Computed values

With mBJ, we obtain for triclinic CuMnO<sub>2</sub> (space group P-1) ([100] axis strained uniaxially by +2%) a largest spin moment on one atom of 3.566 μB. Experimentally, unstrained CuMnO2 (triclinic, magnetically ordered, P-1) has an ordered moment of 3.05 μB (powder, for Mn, earlier neutron diffraction). With DFT-r2SCAN, we obtain for triclinic CuZn<sub>2</sub>P<sub>2</sub>O<sub>8</sub> (space group P-1) ((100) plane strained biaxially by -1.2%) a largest spin moment on one atom of 0.681 μB, an energy relative to the unstrained cell of 1.854 meV/atom and a mean in-plane stress, positive in tension of -1.929 GPa. With DFT-r2SCAN, we obtain for stannite-type CuMn<sub>2</sub>InSe<sub>4</sub> (space group I-42m) (+1% [110] uniaxial strain, lateral dimensions fixed) a largest spin moment on one atom of 4.368 μB, an energy relative to the unstrained cell of 0.648 meV/atom and a uniaxial stress, positive in tension of 0.841 GPa. With DFT-PBEsol, we obtain for cubic Ba<sub>2</sub>UMnS<sub>6</sub> (space group Fm-3m) ([110] axis strained uniaxially by +0.5%) a largest spin moment on one atom of 3.642 μB, an energy relative to the unstrained cell of 0.133 meV/atom and a uniaxial stress, positive in tension of 0.360 GPa. Calculations on tetragonal MnBeSe<sub>2</sub> (space group P-4m2) (parallel spin alignment) with EV93 yield a largest spin moment on one atom of 4.298 μB. Calculations on orthorhombic Cs<sub>2</sub>Li<sub>2</sub>RhO<sub>4</sub> (space group Immm) with mTASK yield a largest spin moment on one atom of 0.640 μB. With r2SCAN+rVV10, we obtain for triclinic C<sub>10</sub>H<sub>22</sub>MnN<sub>4</sub>O<sub>16</sub>P<sub>4</sub> (space group P-1) (under an applied pressure of 2.5 GPa) a largest spin moment on one atom of 4.366 μB. With DFT-r2SCAN, we obtain for monoclinic C<sub>14</sub>H<sub>24</sub>N<sub>2</sub>NiO<sub>15</sub>P<sub>4</sub> (space group C2/c) (under an applied pressure of 1 GPa) a largest spin moment on one atom of 1.682 μB. With PBE0, we obtain for FeTa2O6 (space group P42/mnm) a largest spin moment on one atom of 3.700 μB. As measured, it has an ordered moment of 4.08 μB (for Fe). Calculations on Ca2LaRuO6 (space group P-1, triclinic) with r2SCAN+rVV10 yield a largest spin moment on one atom of 2.154 μB. With DFT-r2SCAN, we obtain for trigonal RbCoO<sub>6</sub>Br (space group P312) (at the lattice parameters of RbCoO<sub>6</sub>I) a largest spin moment on one atom of 0.666 μB. Calculations on SrV2MoO8 (space group C2/m) (-2.25% biaxial strain in the (010) plane) with DFT-HSE06 yield a largest spin moment on one atom of 1.510 μB. With DFT-r2SCAN, we obtain for rokühnite (H<sub>4</sub>FeO<sub>2</sub>Cl<sub>2</sub>) (+3% [001] uniaxial strain, lateral dimensions fixed) a largest spin moment on one atom of 3.647 μB. Calculations on monoclinic Cs<sub>4</sub>IrS<sub>4</sub> (space group C2/m) ([100] axis strained uniaxially by +3%) with DFT (LDA) (remark: not the ground state; doubtful: the run may have ended in a false, metastable or unconverged electronic or spin state) yield a largest spin moment on one atom of 0.003 μB. Calculations on Sr2FeTaO6 (space group P4/mmm) with DFT-HSE06 yield a largest spin moment on one atom of 4.250 μB. Calculations on monoclinic Nb<sub>2</sub>MnTe<sub>4</sub> (space group C2/m) (parallel spin alignment) with DFT-HSE06 yield a largest spin moment on one atom of 4.263 μB. Calculations on tetragonal Rb<sub>2</sub>KHoF<sub>6</sub> (space group I4/m) with DFT-PBEsol yield a largest spin moment on one atom of 3.858 μB. Calculations on tetragonal FeN (space group I4/mmm) with HSE03 yield a largest spin moment on one atom of 3.677 μB. With BLYP, we obtain for HNiOCl (space group Cm) (spins 120° spiral) a largest spin moment on one atom of 1.512 μB and an energy relative to the parallel start of -6.324 meV per Ni atom. With PBEsol+U, we obtain for Li14Mn2O9 (space group P-3) (+3% biaxial strain in the (0001) plane, other dimensions held) a largest spin moment on one atom of 4.481 μB. With r2SCANh, we obtain for tetragonal EuFCl (space group P4/nmm) ([001] axis strained uniaxially by +1%) a largest spin moment on one atom of 6.624 μB. With HISS, we obtain for tetragonal PuSe<sub>2</sub> (space group P4/nmm) a largest spin moment on one atom of 4.796 μB. With optB86b-vdW+U, we obtain for CrO3Si (space group Pmma) (parallel (FM) spin order) a largest spin moment on one atom of 3.720 μB. With DFT-HSE06, we obtain for orthorhombic U<sub>3</sub>O<sub>8</sub> (space group Cmmm) a largest spin moment on one atom of 0.844 μB. Calculations on monoclinic C<sub>8</sub>H<sub>32</sub>B<sub>6</sub>CrO<sub>2</sub> (space group P2<sub>1</sub>/c) with DD-PBE0 (remark: not the ground state; doubtful: the run may have ended in a false, metastable or unconverged electronic or spin state) yield a largest spin moment on one atom of 1.978 μB. Calculations on tetragonal Rb<sub>3</sub>MnO<sub>4</sub> (space group I-42m) (under an applied pressure of 1 GPa) with DFT-HSE06 yield a largest spin moment on one atom of 1.790 μB. With DFT-HSE06, we obtain for rhombohedral Ag<sub>2</sub>Cr<sub>3</sub>TaS<sub>8</sub> (space group R-3m) (magnetic ordering: UUD) a largest spin moment on one atom of 2.980 μB. Calculations on hexagonal TiNiGe (space group P-6m2) (at the lattice parameters of TiIrGe) with DFT-PBEsol (remark: doubtful) yield a largest spin moment on one atom of 0.000 μB. Calculations on PbVF6 (space group R-3m) with DFT-r2SCAN yield a largest spin moment on one atom of 0.962 μB. Calculations on FeCoC (space group P2/m) (spins 90° spiral) with DFT-PBEsol yield a largest spin moment on one atom of 1.207 μB, an energy relative to the parallel start of 28.48 meV per Fe atom and a density of states within about 0.4 eV of the Fermi level of 1.065 states/eV per atom. Calculations on tetragonal AmO<sub>2</sub> (space group I4<sub>1</sub>/amd) with DFT-PBEsol yield a largest spin moment on one atom of 5.254 μB. With DFT-HSE06, we obtain for FeSbO4 (space group I41md) (+2.4% biaxial strain in the (001) plane) (remark: doubtful: the result may have an error that comes from the set-up or the analysis) a largest spin moment on one atom of 4.173 μB.